{"formula": "Fr2Na3I5", "sg": "No. 12", "case": "Mg dopant on a Na site (Mg_Na) (6-fold site), 1 in 9", "xc": "PBE0", "remark": "doubtful: differences from other cells or methods may come from unequal k-meshes, smearings or other settings", "highest spin magnetic moment among all atomic sites [Bohr magnetons]": 0.185}
{"formula": "Ru2Ir", "sg": "No. 164", "xc": "r2SCAN", "volume per atom [A^3/atom]": 13.8}
{"formula": "KNaZnSe2", "sg": "No. 15", "case": "(001) slab, 8.1 Å film", "xc": "HSE12s", "calculated minimum direct energy gap [eV]": 2.825}
{"formula": "HfZr2N", "sg": "R-3m", "xc": "r2SCAN", "formation energy per atom [eV atom⁻¹]": -0.97}
{"formula": "Co2Pt7", "sg": "No. 69", "xc": "r2SCAN-L", "near-Fermi-level density of states (DOS, window half-width ≈ 0.2 eV) [states/eV per atom]": 0.960, "spin polarisation near the Fermi level [%]": -35.50, "highest spin magnetic moment among all atomic sites [Bohr magnetons]": 2.106}
{"formula": "LiBa4Ta3O12", "sg": "No. 229", "case": "neutral H in an interstitial position (H_i), 40-atom cell, from the pure elements", "xc": "r2SCAN", "defect formation energy [eV]": 1.47}
{"formula": "VAu3", "sg": "No. 194", "case": "(0001) slab, 6.9 Å film", "xc": "PBEsol", "remark": "not the ground state", "vacuum work function [eV]": 4.80}
{"formula": "Y3Ni2Si2", "sg": "No. 71", "case": "(010) slab, 8.1 Å film", "xc": "r2SCAN", "vacuum work function [eV]": 3.25}
{"formula": "Ta3Cu2", "sg": "No. 139", "case": "neutral Ta-site vacancy (V_Ta) (14-fold site), 25-atom cell, Cu-rich", "xc": "PBEsol", "defect formation energy [eV]": 3.09}
{"formula": "Pt7Ni4", "sg": "P-1", "case": "(100) surface, 9.1 Å film", "xc": "BEEF-vdW", "near-Fermi-level density of states (DOS, window half-width ≈ 0.2 eV) [states/eV per atom]": 1.499, "spin polarisation near the Fermi level [%]": -45.19, "highest spin magnetic moment among all atomic sites [Bohr magnetons]": 0.839}
{"formula": "NaAlP2Se6", "case": "nanosheet", "xc": "rev-vdW-DF2", "ionization potential (IP) [eV]": 6.31}
{"formula": "Mg4Pt2Ag", "sg": "No. 166", "case": "neutral Ag-site vacancy (V_Ag), 28-atom cell, from the pure elements", "xc": "r2SCAN", "defect formation energy [eV]": 0.63}
{"formula": "NiZn2Al6", "sg": "No. 189", "xc": "r2SCAN+rVV10", "formation energy per atom [eV atom⁻¹]": -0.13}
{"formula": "MnFe5Al6", "sg": "No. 65", "case": "(010) slab, 18.2 Å film", "xc": "PBEsol", "average nearest-neighbor distance [Å]": 2.447, "height difference between the highest and lowest nuclei in the film [Å]": 16.77, "minimum distance between any two atoms [Å]": 2.378}
{"formula": "BaZn2GeSi", "sg": "No. 107", "case": "neutral Ge-site vacancy (V_Ge), 25-atom cell", "xc": "r2SCAN", "mean radial shift ⟨Δr⟩ of the defect's first neighbours (negative if inward) [Å]": 0.122, "max. displacement of host atoms [Å]": 0.155}
{"formula": "AsSBr", "sg": "No. 11", "case": "nanosheet, 3 layers", "xc": "r2SCAN+D3(BJ)", "CBM depth below vacuum [eV]": 4.83}
{"formula": "Sb2SeTe2", "sg": "No. 2", "case": "nanosheet, 1 layer", "xc": "r2SCAN+D3(BJ)", "calculated energy band gap [eV]": 0.86, "lab value": "bulk Sb2SeTe2 (alloy, R-3m): band gap = 0.42 eV (98 K, FTIR)"}
{"formula": "Sc2GaAl2N5", "sg": "Imm2", "case": "neutral Al vacancy (site 2 of 2), 50-atom cell, from the pure elements", "xc": "r2SCAN", "defect formation energy [eV]": 8.94}
{"formula": "reidite (ZrSiO4)", "sg": "No. 88", "case": "Zn dopant on a Si site (Zn_Si), 1 in 8", "xc": "DD-RSH-CAM", "remark": "doubtful: the k-mesh, or the interpolation on it, may be too coarse", "calculated gap between the highest occupied and lowest unoccupied levels [eV]": 0.904}
{"formula": "CuAlSSe", "sg": "Ama2", "xc": "r2SCAN", "remark": "doubtful", "conduction-band effective mass [m_0]": 0.21}
{"formula": "CoI3", "sg": "No. 148", "case": "nanosheet, 2 layers", "xc": "GW (G0W0@r2SCAN)", "calculated energy band gap [eV]": 2.40}
{"formula": "Ag3Cu", "sg": "P4/nmm", "case": "(100) surface, 7.1 Å film", "xc": "r2SCAN", "near-Fermi-level density of states (DOS, window half-width ≈ 0.2 eV) [states/eV per atom]": 0.277}
{"formula": "Ca5Zn2Al", "sg": "No. 69", "case": "neutral antisite Al on the Zn sublattice (Al_Zn), 32-atom cell", "xc": "PBEsol", "near-Fermi-level density of states (DOS, window half-width ≈ 0.4 eV) [states/eV per atom]": 0.888}
{"formula": "LaPtPdGa2", "sg": "No. 129", "xc": "PBEsol+DMFT", "max. long-lived d moment (PM state) [Bohr magnetons]": 0.015, "largest instantaneous d-electron local moment [Bohr magnetons]": 0.719, "quasi-particle mass in units of the bare band mass": 1.004}
{"formula": "BaPd2Au", "sg": "No. 166", "xc": "PET-OMat-S (machine-learned potential)", "remark": "without LO-TO splitting", "highest phonon wavenumber at q = 0 (without LO–TO splitting) [cm⁻¹]": 164}
{"formula": "PbSnSeTe", "sg": "Pmm2", "xc": "MS2", "volume per atom [A^3/atom]": 29.9}
{"formula": "Mg3BN3", "sg": "No. 123", "case": "Sn dopant on a B site (Sn_B), 1 in 4", "xc": "r2SCAN", "substitutional energy [eV]": 6.25}
{"formula": "SnGe3S2Se2", "sg": "No. 160", "xc": "PET-OMat-S (machine-learned potential)", "bulk modulus B0 [GPa]": 34}
{"formula": "Rb2ReI6", "sg": "No. 225", "case": "(111) slab, 13.0 Å film", "xc": "r2SCAN", "remark": "not the ground state", "magnetic moment [μ_B/atom]": 0.33}
{"formula": "Ag4Cu", "sg": "No. 123", "case": "(110) slab, 8.1 Å film", "xc": "r2SCAN+D3(BJ)", "vacuum work function [eV]": 4.29}
{"formula": "KLuO2", "sg": "No. 194", "case": "(11-20) slab, 6.7 Å film", "xc": "r2SCAN+D3(BJ)-ATM", "surface energy [J m-2]": 1.29}
{"formula": "LuAlHF5", "sg": "No. 107", "xc": "PBEsol", "remark": "doubtful: the cell and its end members may not have kept one structure", "mixing enthalpy with respect to Fm-3m LuAlF6 and Fm-3m LuAlH6 [meV/atom]": 0.217}